DFT results

[r2SCAN+rVV10] La4Sb3S [R-3m]: enthalpy of formation = -1.7 eV/atom
[AMSET without the carriers' screening of phonons (r2SCAN's bands fitted to HSE06's, with spin-orbit coupling)] CdInSbTe [#29], temperature: 600, bands: hse06, carriers: holes, doping: 19: AMSET hole drift mobility at T = 600 K = 39 cm²/(V s), AMSET hole mobility along the second-best axis at 600 K = 38 cm²/(V s), Fröhlich scattering fraction for holes in the impurity-free crystal at 600 K = 92 %, hole POP scattering rate at 600 K (undoped crystal) = 69.7 per ps, AMSET-calculated mobility at 600 K for a hole concentration of 10¹⁹ cm⁻³ = 33 cm²/(V s), σ (p = 10¹⁹ cm⁻³, 600 K, AMSET) = 52 S/cm
[r2SCAN+rVV10] corundum-type In2O3 [R-3c]: G = 69 GPa, elastic modulus = 183 GPa; vs experiment: In2O3 (phase not stated): Young's modulus 160.03 GPa (film, 298 K, crystallised by plasma bombardment at -800 V bias, on glass, 30 nm indentation depth, nanoindentation)
[r2SCAN meta-GGA] Ba11Cd8Bi14 [#12]: magnetization M = 0.0 Bohr magnetons per atom
[r2SCAN meta-GGA] Mg2TeO5 [C2/c], (10-1) surface: surface energy = 1.2 J/m²
[r2SCAN meta-GGA] Ti2Pt [I4/mmm], (001) surface: surface energy = 2.2 J/m²
[HSE06 hybrid DFT] Al4TiO8 [#12]: enthalpy of formation = -3.1 eV/atom
[linear response in r2SCAN] CoGa3 [#136]: λe-ph = 0.43
[r2SCAN meta-GGA] LuMoC2 [#62]: magnetization M = 0.0 Bohr magnetons per atom
[r2SCAN meta-GGA] ScFe2Si2 [#57]: magnetization M = 0.0 Bohr magnetons per atom
[r2SCAN, with HSE06's ε∞] Sr2Mn2O5 [#55]: static relative permittivity = 16
[r2SCAN, from the optical spectrum] TiNiP2 [#194]: Drude plasma energy ħω_p = 4.00 eV
[r2SCAN meta-GGA] Nb3Cu2 [I4/mmm]: magnetization M = 0.0 Bohr magnetons per atom
[HSE06 hybrid DFT] CuNbO3 [#12]: calculated direct gap Eg^dir = 2.28 eV, calculated band gap with SOC = 2.24 eV; vs experiment: smallest direct gap 2.09 eV (powder, diffuse reflectance), band gap 2.0 eV
[r2SCAN meta-GGA] Ga3BO6 [Pnma]: enthalpy of formation = -2.2 eV/atom
[r2SCAN meta-GGA] Pd3Pb2P [#36]: enthalpy of formation = -0.4 eV/atom
[r2SCAN meta-GGA] Rh4ZnSi2 [C2/m]: ω_log (r2SCAN) = 14.9 meV, λ⟨ω²⟩ (r2SCAN) = 98 meV²
[isotropic Eliashberg theory in r2SCAN] Pa3Al [#139]: Tc (iso. Eliashberg, r2SCAN) = 0.2 K
[r2SCAN+U] Li2FeScSi4O12 [#5], (100) face: surface energy = 1.3 J/m²
[r2SCAN meta-GGA] NbPd5Ag2 [#139]: magnetization M = 0.0 Bohr magnetons per atom
[r2SCAN+rVV10, with independent particles] ScPt2In2 [#164]: extinction coefficient k of the film at 193 nm = 2.15, film RI at 193 nm = 1.62
[r2SCAN+rVV10] LaTh [P4/mmm]: G = 28 GPa, elastic modulus = 67 GPa
[r2SCAN meta-GGA] Zr4In2N [I41/amd]: G = 57 GPa, elastic modulus = 148 GPa
[DD-r2SCANH with spin-orbit coupling] MgCd3Te4 [P-43m]: difference between the lowest direct and fundamental band gaps (E_dir − Eg) in DD-r2SCANH = 0.00 eV
[r2SCAN+rVV10] Ag2HgGeSe4 [I-4]: enthalpy of formation = -0.2 eV/atom
[r2SCAN meta-GGA] Ho5S4 [#166]: atomic volume = 22 Å3/atom
[r2SCAN meta-GGA] NaNb3O8 [P21/c]: compression modulus = 107 GPa
[r2SCAN meta-GGA] Li3Sc2 [#139]: atomic volume = 21 Å3/atom
[HSE06 hybrid DFT] double perovskite Ba2LuSbO6: κL along the highest-κL direction (BTE, HSE06, 300 K) = 4.82 W/m·K
[HSE06 hybrid DFT] InGa3Se4 [P63mc]: calculated direct gap Eg^dir = 1.67 eV
[r2SCAN meta-GGA] Zn3GaO4 [#121]: atomic volume = 12 Å3/atom
[r2SCAN meta-GGA] ordered MgSe0.5S0.5 [#33], (110) face: surface energy = 0.6 J/m²